First-principles data

r²SCAN+rVV10 gives rhombohedral K4CdCl6 in R-3c, No. 167 a band-gap shift per unit pressure of 84.3 meV/GPa, a calculated V(dE_g/dV) of -1.81 eV, a calculated direct-gap volume deformation potential aV of -1.96 eV and a bulk modulus (K) of 21.5 GPa. r²SCAN+U gives orthorhombic Y2VO5 in P212121, No. 19 a band-gap shift per unit pressure of -6.5 meV/GPa, a calculated V(dE_g/dV) of 1.00 eV, a calculated direct-gap volume deformation potential aV of 0.68 eV, a volume scaling exponent of the magnetic moment of 0.16 and a bulk modulus (K) of 155 GPa. In experiments on FeF2 (rutile, P42/mnm), the bulk modulus is 100 GPa (single crystal, 298 K, isothermal, K' fixed at 4.65, X-ray diffraction compression). r²SCAN+U gives orthorhombic FeF2 in Pbcn, No. 60 a band-gap shift per unit pressure of 7.9 meV/GPa, a calculated V(dE_g/dV) of -0.79 eV, a calculated direct-gap volume deformation potential aV of -0.79 eV, a volume scaling exponent of the magnetic moment of 0.05 and a bulk modulus (K) of 100 GPa. r2SCAN meta-GGA predicts that monoclinic HoP5 in P21/m, No. 11 (remark: 4f levels left out) has a band-gap shift per unit pressure of -20.6 meV/GPa, a calculated V(dE_g/dV) of 1.43 eV, a calculated direct-gap volume deformation potential aV of 0.76 eV and a bulk modulus (K) of 69.5 GPa. When ZrSiO4 (zircon, I41/amd) is measured, the bulk modulus is 233.3 GPa (293 K, resonant ultrasound spectroscopy). r2SCAN meta-GGA gives reidite (ZrSiO4) in I41/a a band-gap shift per unit pressure of 16.3 meV/GPa, a calculated V(dE_g/dV) of -3.95 eV, a calculated direct-gap volume deformation potential aV of -3.28 eV and a bulk modulus (K) of 243 GPa. r2SCAN meta-GGA gives Sr3AlN3 in P21/c a band-gap shift per unit pressure of 69.9 meV/GPa, a calculated V(dE_g/dV) of -5.98 eV, a calculated direct-gap volume deformation potential aV of -6.43 eV and a bulk modulus (K) of 85.4 GPa. r²SCAN+U predicts that MgZnMn2O6 in R3 has a band-gap shift per unit pressure of 16.9 meV/GPa, a calculated V(dE_g/dV) of -3.09 eV, a calculated direct-gap volume deformation potential aV of -3.18 eV, a volume scaling exponent of the magnetic moment of 0.43 and a bulk modulus (K) of 183 GPa. r²SCAN+U gives orthorhombic CsCuCrF6 in Imma, No. 74 a band-gap shift per unit pressure of -1.8 meV/GPa, a calculated V(dE_g/dV) of 0.11 eV, a calculated direct-gap volume deformation potential aV of 0.13 eV, a volume scaling exponent of the magnetic moment of 0.04 and a bulk modulus (K) of 58.0 GPa. r2SCAN meta-GGA predicts that monoclinic Pb2(C2O4)Cl2 in C2/m, No. 12 has a band-gap shift per unit pressure of -102 meV/GPa, a calculated V(dE_g/dV) of 3.69 eV, a calculated direct-gap volume deformation potential aV of 1.76 eV and a bulk modulus (K) of 36.0 GPa. r²SCAN+rVV10 predicts that monoclinic KTl5Cl6 in C2/m, No. 12 has a band-gap shift per unit pressure of -135 meV/GPa, a calculated V(dE_g/dV) of 3.23 eV, a calculated direct-gap volume deformation potential aV of 3.12 eV and a bulk modulus (K) of 23.8 GPa. r²SCAN+rVV10 gives monoclinic C18H12N6O4Zn in C2, No. 5 a band-gap shift per unit pressure of -155 meV/GPa, a calculated V(dE_g/dV) of 2.40 eV, a calculated direct-gap volume deformation potential aV of 2.27 eV and a bulk modulus (K) of 15.5 GPa. r2SCAN meta-GGA predicts that Ba3Rh(CN)3 in P63/m has a band-gap shift per unit pressure of 0.4 meV/GPa, a calculated V(dE_g/dV) of -0.02 eV, a calculated direct-gap volume deformation potential aV of -1.66 eV and a bulk modulus (K) of 52.5 GPa. In experiments on WO3 (P21/c), the bulk modulus is 27 GPa. r2SCAN meta-GGA gives WO3 in P212121 a band-gap shift per unit pressure of 80.8 meV/GPa, a calculated V(dE_g/dV) of -3.33 eV, a calculated direct-gap volume deformation potential aV of -3.42 eV and a bulk modulus (K) of 41.2 GPa. r²SCAN+U gives trigonal DyCrTeO6 in P-31c, No. 163 (remark: 4f levels left out; 4f moments left out) a band-gap shift per unit pressure of 20.7 meV/GPa, a calculated V(dE_g/dV) of -3.34 eV, a volume scaling exponent of the magnetic moment of 0.12 and a bulk modulus (K) of 161 GPa. r2SCAN meta-GGA predicts that hexagonal Y3AgSiS7 in P63, No. 173 has a band-gap shift per unit pressure of -29.3 meV/GPa, a calculated V(dE_g/dV) of 2.13 eV, a calculated direct-gap volume deformation potential aV of 1.46 eV and a bulk modulus (K) of 72.5 GPa. r²SCAN+rVV10 predicts that W3MoTe6Se2 in P-6m2 has a band-gap shift per unit pressure of 28.9 meV/GPa, a calculated V(dE_g/dV) of -1.02 eV, a calculated direct-gap volume deformation potential aV of -1.02 eV and a bulk modulus (K) of 35.3 GPa.